1. SnHgCa (space group P6₃/mmc, #194): r2SCAN meta-GGA calculated band gap 0.00 eV
2. PdNa₂Cl₄ (space group P4/mmm, #123): HSE06 hybrid DFT calculated band gap 2.59 eV
3. Ti₂N₂ClF (space group P2₁/m, #11): r2SCAN+rVV10 volume 14.7 Å³ per atom
4. AlPdMg (space group Pnma, #62): r2SCAN meta-GGA formation energy -0.64 eV per atom
5. stishovite (SiO₂) (space group P4₂/mnm, #136), spin polarization neglected: r2SCAN meta-GGA calculated band gap 6.51 eV; vs measured: SiO2 (P42/mnm): optical gap 8.75 eV (single crystal, 290 K, optical absorption threshold)
6. Tl₂TeCl₄ (space group P4/mmm, #123): r2SCAN+rVV10 formation energy -0.94 eV per atom
7. FeLiSiO₄ (space group Pc, #7): r2SCAN+U+rVV10 density 3.10 g/cm³, energy above competing phases 86 meV/atom
8. MoSrRa₂O₆ (space group R3̄, #148): r2SCAN meta-GGA density 7.44 g/cm³, cohesive energy 5.56 eV/atom
9. SrO₂H₂ (space group Pnma, #62): r2SCAN+rVV10, Reuss's bound at 300 K Reuss bulk modulus at 300 K by r2SCAN 41.6 GPa
10. Tc₃CrYSr₃O₁₂ (space group P1, #1): r2SCAN+U calculated least direct gap 1.32 eV
11. alpha-Hf: DFT (PBE) formation energy 0.00 eV per atom
12. MoTaBa₂O₆ (space group P4/mmm, #123): r2SCAN meta-GGA energy above competing phases 6 meV/atom